compound & symmetry & system & experiment & method & remark & result \\
\hline
LuTe$_3$ & P2$_1$ & - & - & r2SCAN+rVV10 & - & D$_{calc}$ 6.94 g cm⁻³; energy above the lowest-energy combination of other phases 109 meV per atom; E$_{coh}$ 3.88 eV/atom; electronic density of states at the Fermi level N(E$_F$) 0.39 per eV per atom \\
Sc$_2$MgSe$_4$ & R3m & - & Sc2MgSe4 (Fd-3m): optical gap = 2.3 eV (a weak edge, below a stronger one near 2.8 eV, at 295 K, from a Tauc plot of absorption, on a powder) & r2SCAN+rVV10 & - & calculated minimum direct energy gap 1.95 eV \\
Zr$_2$KSe$_4$ & Cmcm & - & - & r2SCAN+rVV10 & the magnetic order is undecided & largest atomic magnetic moment 0.14 Bohr magnetons; magnetisation μ$_{0M}$ 0.03 T; absolute value of the spin polarization at E$_F$ 47 % \\
IrP3O9 & Cc & - & - & r²SCAN & - & formation energy from the elements -1.9 eV/atom \\
ScLaSeS$_2$ & Pnma & sulfur-site phosphorus (P$_{S}$) & - & r2SCAN, against HSE06's band edges & - & position of the defect's donor level below E$_{CBM}$ 1.85 eV; energy of the defect's acceptor level (E$_{VBM}$ = 0) 0.75 eV; deepest defect level measured from the nearest band edge 0.75 eV; acceptor-related emission peak energy 1.35 eV; classical barrier for nonradiative carrier capture 0.97 eV \\
TlIn11Hf2(BO3)14 & R-3 & - & - & r²SCAN & - & net magnetization 0.0 μB per atom \\
Ba2WMoO8 & I-4 & - & - & r²SCAN & - & G 26 GPa; Young's modulus E 69 GPa \\
Cr$_2$MnO$_8$ & P$\bar{3}$ & - & - & r2SCAN+U+rVV10 & - & D$_{calc}$ 3.36 g cm⁻³; energy above the lowest-energy combination of other phases 99 meV per atom \\
SnCa$_{36}$N$_{12}$Te$_{17}$ & C2 & - & - & r²SCAN & - & net magnetization 0.0 μB per atom \\
CuGe$_4$Te$_4$ & P$\bar{4}$3m & (211)-oriented surface & - & r²SCAN & - & surface energy γ 0.1 J m-2 \\
V$_2$Ti$_3$Si$_3$ & P6$_3$/mcm & - & - & GGA-PBEsol & - & bulk modulus 172 GPa \\
Ga$_3$AsS$_3$ & Cm & - & - & r2SCAN+rVV10 & - & D$_{calc}$ 4.21 g cm⁻³; energy above the lowest-energy combination of other phases 25 meV per atom; E$_{coh}$ 3.74 eV/atom \\
Co3GaGe2 & P6/mmm & - & - & r²SCAN & - & largest atomic magnetic moment 0.92 Bohr magnetons; magnetisation μ$_{0M}$ 0.00 T; absolute value of the spin polarization at E$_F$ 0.00 %; energy by which FM order is favored over the best competing order -18 meV per magnetic atom \\
FeMn$_2$Ge$_3$ & Cmmm & - & - & r²SCAN & - & largest atomic magnetic moment 2.44 Bohr magnetons; magnetisation μ$_{0M}$ 0.81 T; absolute value of the spin polarization at E$_F$ 6 %; energy by which FM order is favored over the best competing order 8 meV per magnetic atom \\
Ta$_5$C$_4$N & R3m & - & - & r²SCAN & - & G 212 GPa; Young's modulus E 525 GPa \\
OsIrSiP7 & P21 & - & - & r²SCAN & - & formation energy from the elements -0.5 eV/atom \\
SnCoFe$_2$ & Cmcm & - & - & r²SCAN & - & G 57 GPa; Young's modulus E 148 GPa \\
AuNiTi & P4/nmm & - & - & vdW-DF-cx & - & D$_{calc}$ 11.73 g cm⁻³; energy above the lowest-energy combination of other phases 13 meV per atom; electronic density of states at the Fermi level N(E$_F$) 0.43 per eV per atom \\
La2RuAl3 & P63/mmc & (10-10) surface & - & r²SCAN & - & E$_{vac}$ − E$_F$ 2.7 eV \\
Zn4Se3Cl2 & Pmn21 & - & - & r2SCAN+rVV10 & - & net magnetization 0.0 μB per atom \\
Bi$_4$Ag$_3$O$_{12}$ & Im$\bar{3}$ & - & - & r²SCAN & - & bulk modulus 131 GPa \\
Bi$_3$Ca$_2$Sr$_2$K$_3$F$_{20}$ & Amm2 & - & - & r²SCAN & - & net magnetization 0.0 μB per atom \\
Ga$_2$Mn & P$\bar{1}$ & (1$\bar{1}$0)-oriented surface & - & r²SCAN & - & E$_{vac}$ − E$_F$ 4.2 eV \\
GaLa$_3$N & Pm$\bar{3}$m & - & - & r²SCAN & - & net magnetization 0.0 μB per atom \\
Ba$_3$Si$_6$O$_{12}$N$_2$ & R$\bar{3}$ & - & - & r²SCAN & - & V/N 14 Å^3/atom \\
Cu2GaAlTe4 & I-4 & interstitial H & - & r2SCAN, against HSE06's band edges & - & position of the defect's donor level below E$_{CBM}$ 0.94 eV; energy of the defect's acceptor level (E$_{VBM}$ = 0) 0.63 eV; deepest defect level measured from the nearest band edge 0.63 eV; formation energy of H_i⁺ at the VBM 1.37 eV \\
Ba$_4$Sb$_6$O$_{19}$ & I4$_1$/amd & - & - & r²SCAN & - & V/N 15 Å^3/atom \\
LuRhAl & Pnma & - & - & r²SCAN & - & formation energy from the elements -1.0 eV/atom \\
K2Ba(O2)2 & C2/m & - & - & HSE & - & calculated electronic band gap 4.0 eV \\
AlIn$_{14}$Sb$_3$As$_{12}$ & P1 & ($\bar{1}$11)-oriented surface & - & r²SCAN & - & surface energy γ 0.7 J m-2 \\
Ni$_8$O$_9$ & R$\bar{3}$m & - & - & r2SCAN+U+rVV10 & - & D$_{calc}$ 6.58 g cm⁻³; energy above the lowest-energy combination of other phases 30 meV per atom \\
Pd$_7$Sc & I4/mmm & (001)-oriented surface & - & r²SCAN & - & surface energy γ 1.7 J m-2 \\